DFT results

compound  space group  system  theory  volume [Å³ per atom]  experiment
In4AlGaSb6  P3m1  -  PET-MAD-S 1.6 (machine-learned potential)  33.0  -
orthorhombic Ge2MnZn2  Imm2, no. 44  -  RPBE  19.1  -
wurtzite AlN  -  -0.5% (0001) biaxial strain  MEAM (force field)  10.4  unstrained AlN (P63mc): volume = 10.43 Å³/atom (diffraction)
Na2S  P63/mmc  -  PBEsol+D3(BJ)  18.4  Na2S (Fm-3m): volume = 23.39 Å³/atom (diffraction)
cubic Ge  Im-3m, no. 229  at 0.5 GPa  GFN1-xTB (tight binding)  18.3  Ge (Fd-3m) at ambient pressure: volume = 22.63 Å³/atom (diffraction)
orthorhombic Ge2HfO6Zr  Amm2, no. 38  -  SevenNet-l3i5 (machine-learned potential)  14.5  -
monoclinic Ga6PSbSe4  C2/m, no. 12  -  PBE  21.1  -
orthorhombic BP  Fmm2, no. 42  -  optB88-vdW  17.0  BP (F-43m): volume = 11.68 Å³/atom (diffraction)
trigonal Cu2Ir  P-3m1, no. 164  -  PET-OMat-S (machine-learned potential)  13.0  -
trigonal BInNP  P3m1, no. 156  -  PBEsol  13.7  -
MoSeTe  R3m  -1% biaxial strain in the (0001) plane  PBE+D3(BJ)  21.5  -
HfSi5N8  Pm  -  GFN1-xTB (tight binding)  12.0  -
orthorhombic BFe  Pnma, no. 62  +2% (010) biaxial strain  PBEsol  7.9  unstrained BFe (Pnma): volume = 8.23 Å³/atom (300 K, diffraction)
orthorhombic Nb3O8W  Cmmm, no. 65  +0.75% (100) biaxial strain  r2SCAN  11.8  -
Ba2SbVO6  Fm-3m  -  PBEsol  13.2  -
orthorhombic Co2NiSi2V  Pmc21, no. 26  +2.4% (001) biaxial strain  SevenNet-0 (machine-learned potential)  11.7  -
monoclinic AlCo8Ta3  C2/m, no. 12  -  PET-OMat-S (machine-learned potential)  12.3  -
tetragonal BaBi2Co2O  P4/mmm, no. 123  -2.25% (001) biaxial strain  PBE  22.3  -
monoclinic MoS6Te2W3  Pm, no. 6  +1.5% (001) biaxial strain  r²SCAN+D3(BJ)  20.5  -
tetragonal Ba2O6PbTi  P4/mmm, no. 123  -  PBEsol  14.0  -
trigonal Ba3O9Ti2Zr  P-3m1, no. 164  -  rigid-ion Morse (force field)  13.4  -
tetragonal Al3IrRu4Ti2  P4mm, no. 99  -  PET-OMat-S (machine-learned potential)  14.0  -
orthorhombic HfO6Sr2Ti  Amm2, no. 38  -3% strain applied along the [010] axis  MACE-MPA-0 (machine-learned potential)  13.2  -
trigonal GeN2Zn  P3m1, no. 156  -  PBE+D3(BJ)  11.7  GeN2Zn (Pna21): volume = 11.40 Å³/atom (diffraction)
cubic La3NPb  Pm-3m, no. 221  at 1 GPa  PET-MAD-S 1.6 (machine-learned potential)  26.2  -
tetragonal BaO6SrTi2  P4/mmm, no. 123  P4/mmm-type order, 33% pairs of dissimilar atoms  SevenNet-0 (machine-learned potential)  12.7  -
SrNi2P3  P21/c  -  PBE  19.0  -
Al6Sb5As  Pm  -3% uniaxial strain along [100]  PBEsol  27.8  -
hexagonal As5PV6  P-62m, no. 189  at 6 GPa  PBEsol  13.8  -
Bi3SbS3Te3  R3m  +2% uniaxial strain along [1-100]  LDA  28.3  -
tetragonal O4TaY  P-4m2, no. 115  -  PBEsol  11.2  O4TaY (P2/c): volume = 12.21 Å³/atom (diffraction)
orthorhombic H2LiN  Pccn, no. 56  -  MACE-MPA-0+D3(BJ) (machine-learned potential)  7.4  H2LiN (I-4): volume = 8.15 Å³/atom (diffraction)